formula & space group & case & experiment & functional & remark & volume [Å³ per atom] \\
\hline
tetragonal lead titanate & - & +0.8% strain applied along the [110] axis & unstrained PbTiO3 (P4mm): volume 12.67 Å³/atom (158 K, diffraction) & DFT (PBEsol) & - & 12.5 \\
Na3Bi2 & C2/c & -2.4% uniaxial strain along [100] & - & SevenNet-l3i5 (machine-learned potential) & - & 31.5 \\
FeNi2Ge & P4/mmm & - & - & r2SCAN meta-GGA & not the ground state; doubtful & 11.5 \\
trigonal ordered Mg0.25Cd0.75O & P3m1 & - & - & AM05 & - & 15.3 \\
tetragonal Sc2O2Se & I4/mmm & - & - & SevenNet-0 (machine-learned potential) & - & 15.0 \\
tetragonal CdGeS2 & I4/mcm & +2.25% strain applied along the [001] axis & - & PBE+D3(BJ) & - & 25.3 \\
LaAl2Pb2 & P-3m1 & - & - & SevenNet-l3i5 (machine-learned potential) & - & 28.9 \\
hexagonal TiMn2 & P63/mmc & - & volume 13.27 Å³/atom (diffraction) & PET-OMat-S (machine-learned potential) & - & 12.6 \\
tetragonal Li4AgBr5 & I4/mmm & - & - & DFT (PBE) & - & 22.1 \\
tetragonal ordered PbS0.25Se0.75 & P4/mmm & -1.5% strain applied along the [001] axis & - & DFT (PBEsol) & - & 27.4 \\
orthorhombic BaCl2 & Pnma & - & volume 29.24 Å³/atom (diffraction) & DFT-LDA & - & 27.1 \\
tetragonal TlAlSe2 & I4/mcm & (100) biaxial strain, ε = +1.5% & - & DFT-LDA & - & 24.6 \\
rhombohedral CoPSe3 & R-3 & - & - & rev-vdW-DF2 & - & 19.8 \\
trigonal Rb2CuAsCl6 & P-3m1 & - & - & DFT (PBEsol) & - & 25.4 \\
heazlewoodite (nickel subsulfide) & - & (0001) biaxial strain, ε = -1.5% & unstrained Ni3S2 (R32): volume 13.60 Å³/atom (diffraction) & rev-vdW-DF2 & - & 13.0 \\
orthorhombic TiSnS4 & Cmmm & - & - & PET-OMat-S (machine-learned potential) & - & 21.9 \\
rhombohedral ordered Sc0.5In0.5N & R-3m & (0001) biaxial strain, ε = +1.5% & - & WC & - & 12.1 \\
Mg5ZnS6 & C2/m & -2% uniaxial strain along [100] & - & r2SCAN meta-GGA & - & 17.1 \\
Hf2Nb2CN3 & I4/mmm & at 10 GPa & - & DFT-LDA & - & 10.6 \\
tetragonal Cs2PbHgBr6 & P4/mmm & 1.5 GPa & - & DFT (PBE) & - & 37.5 \\
Na2Bi2O3Se & Imm2 & - & - & DFT (PBE) & - & 21.5 \\
monoclinic CSi3O8 & C2/m & - & - & DFT (PBE) & - & 8.0 \\
hexagonal SrInSn & P63/mmc & - & - & vdW-DF-C09 & - & 30.6 \\
orthorhombic CsLuTi2O6 & Amm2 & 6 GPa & - & DFT (PBEsol) & - & 11.9 \\
cubic MgCu3O4 & P-43m & 12 GPa & - & DFT (PBE) & - & 10.9 \\
rhombohedral SrAl2TiO6 & R32 & - & - & MACE-MPA-0 (machine-learned potential) & - & 10.4 \\
monoclinic MnPTe3 & C2/m & - & - & rev-vdW-DF2 & - & 26.2 \\
hexagonal InGa2N3 & P63mc & +3% strain applied along the [11-20] axis & - & r2SCAN meta-GGA & - & 13.0 \\
V2AlSn2 & Cmce & - & - & DFT (PBE) & - & 17.9 \\
orthorhombic In2GaN2As & Imm2 & - & - & MACE-MPA-0 (machine-learned potential) & - & 18.0 \\
monoclinic TaMoRu3Co3 & Pm & - & - & r2SCAN meta-GGA & - & 12.9 \\
trigonal ordered SrZr0.5Ti0.5S3 & P-3m1 & - & - & DFT (PBE) & - & 23.8 \\